Within DFT (LDA), PbZn2PSb (P4mm) (at 4 GPa) is found to have a density of states within about 0.2 eV of the Fermi level of 0.380 states/eV per atom. Within DFT-PBEsol, WCo5 (Pmmm) is found to have a formation energy of 0.06 eV per atom. Within vdW-DF-cx, SbTe4 (P4/mcc) is found to have a calculated band gap of 0.00 eV. Within DFT-PBE, Ti2O3 (R-3c) (on the lattice of In2O3) is found to have a calculated band gap of 0.00 eV. In the lab, unstrained Ti2O3 (corundum, R-3c) shows a band gap of 0.1 eV (approximate, low-temperature insulating phase). Within DFT-PBE, Lu2Mn5Zn12 (R-3m) is found to have a formation energy of -0.10 eV per atom. Within DFT-PBE, CaBaHf2O6 (Amm2) is found to have a volume of 14.2 Å³ per atom. Within AM05, CuVS2 (P-3m1) (remark: not the ground state) is found to have a net magnetic moment of 0.00 μB per atom. Cu2MgSiSe4 (P-3m1) was studied in MACE-MPA-0 (machine-learned potential), where its elastic constant C44 equals 4.99 GPa. Cs2Ag4Cl4IBr (Pm) (-2.4% uniaxial strain along [001], other dimensions held) was studied in PBE+D3(BJ), where its calculated smallest direct gap equals 2.321 eV. monoclinic CoGe was studied in DFT-PBEsol, where its shortest distance from Ge to its first shell of neighbours equals 2.348 Å and its longest distance from Ge to its first shell of neighbours equals 2.486 Å. Within DFT-PBE, MgSnZn2O4 (P-42m) (+1.6% uniaxial strain along [001]) is found to have a mean transverse strain of -0.621 %. Ga2AlSb3 (I-4m2) was studied in WC, where its volume equals 29.2 Å³ per atom. InSb (+2% uniaxial strain along [001], other dimensions held) was studied in PBE+D3(BJ) (remark: without LO-TO splitting), where its highest zone-center phonon frequency equals 169 cm⁻¹. Experimentally, unstrained InSb (zinc blende, F-43m) has a highest zone-centre phonon of 180 cm⁻¹ (Raman spectroscopy). PtCu3 (Pm-3m) was studied in EAM (force field), where its bulk modulus equals 163 GPa. Within DFT-PBEsol, HfZrO4 (P21/m) (on the lattice of HfTiO4) is found to have a static dielectric constant of 7.2. As measured, Hf0.5Zr0.5O2 (alloy, Pca21) has a static permittivity of 36 (10 nm film, 1 kHz, zero bias, oxygen-rich (10 s ozone dose), ferroelectric, small-signal capacitance). Within RPBE, TiRh3 (Pm-3m) is found to have a lowest optical phonon at the zone centre (negative if imaginary) of 154.2 cm⁻¹. Re3N (P-6m2) (+2% biaxial strain in the (11-20) plane) was studied in DFT-PBEsol (remark: doubtful: the k-mesh, or the interpolation on it, may be too coarse), where its density of states within about 0.2 eV of the Fermi level equals 0.462 states/eV per atom and its mean Fermi velocity equals 5.790 10⁵ m/s. Within PET-OMat-S (machine-learned potential), rock-salt YbSe (Fm-3m) (remark: without LO-TO splitting) is found to have a highest zone-center phonon frequency of 181 cm⁻¹. Within LAK, Zr2TiGeO8 (Cm) is found to have a mean electron effective mass of 1.63 electron masses. A sheet of Zr2Se3S3 (-2% biaxial strain in its plane) was studied in DFT (LDA), where its energy relative to the unstrained cell equals 7.695 meV/atom and its mean in-plane stress, positive in tension equals -2.421 N/m. CuAu-ordered In0.5Ga0.5P (P-4m2) (+2% biaxial strain in the (001) plane) was studied in PET-OMat-S (machine-learned potential), where its energy relative to the unstrained cell equals 5.794 meV/atom and its mean in-plane stress, positive in tension equals 1.909 GPa. ordered InP0.75As0.25 (Amm2) (+2% uniaxial strain along [001]) was studied in GFN1-xTB (tight binding), where its volume equals 27.0 Å³ per atom. As3Sb (Pm) (+1.6% uniaxial strain along [001]) was studied in DFT-PBEsol, where its volume equals 23.6 Å³ per atom. A free-standing 2D crystal of HfTiS2Se2 was studied in DFT-PBE (remark: doubtful), where its ionization potential equals 5.65 eV.